| Crystal | Symmetry | Case | expt. | Functional | Remark | Result |
|---|---|---|---|---|---|---|
| ordered Sn0.125Si0.375Ge0.5 | P-43m | - | - | GGA-PBEsol | - | theoretical electronic band gap 0.2 eV |
| LuOF | R-3m | (0001) surface, 6.2 Å film | - | GGA-PBEsol | - | EA 2.1 eV |
| BeZn3S3Se | R3m | - | - | PET-MAD-S 1.6 (machine-learned potential) | - | ΔH_f -1.0 eV per atom |
| PdCdO3 | Cc | (010) facet, t_film = 14.2 Å | - | GGA-PBEsol | - | surface energy σ 0.5 J/m² |
| Tl2VCS | P-6m2 | (11-20) facet, t_film = 3.5 Å | - | DFT-LDA | - | EA 3.6 eV |
| CdZn4Se5 | Cm | neutral Cd-on-Zn antisite (site 2 of 4), 30-atom cell | Cd0.2Zn0.8Se (alloy, zincblende, F-43m): band gap 2.37 eV (film, 300 K, spectroscopic ellipsometry) | PBE+D3(BJ) | - | theoretical largest energy gap near the Fermi level 0.906 eV; theoretical E_LUMO − E_HOMO 0.906 eV |
| BN | F-43m | (110) surface, 11.5 Å film | - | HSEsol | - | E_vac − E_VBM 7.6 eV |
| Pt2Si3 | P63/mmc | (0001) facet, t_film = 6.0 Å | - | GGA-PBEsol | - | surface energy σ 1.3 J/m² |
| CoCu | R-3m | - | - | PET-OMat-S (machine-learned potential) | - | second-order elastic constant C44 57.96 GPa; VRH Poisson's ratio 0.317; speed of sound (longitudinal, polycrystalline) 5.404 km/s; shear sound speed (polycrystalline) 2.795 km/s; Debye temperature Θ_D from the average sound velocity 415.0 K |
| GaAlAsSb | P3m1 | Ti at the Al position, on 1 of 9 sublattice sites | - | GGA-PBEsol | doubtful: the moment doesn't fit the electron count, so bands are partly filled on this k-mesh | total spin magnetic moment of the cell 0.705 Bohr magnetons; maximum site-projected spin moment 0.430 Bohr magnetons |
| Cd2Zn2SSe3 | Pm | neutral interstitial S, calculated in a cell of 32 atoms | - | GGA-PBEsol | - | theoretical largest energy gap near the Fermi level 0.958 eV; theoretical E_LUMO − E_HOMO 0.958 eV |
| NbWS3Se | Cm | ultrathin sheet, 1 ML | - | r2SCAN+D3(BJ) | - | ΔH_f -1.0 eV per atom |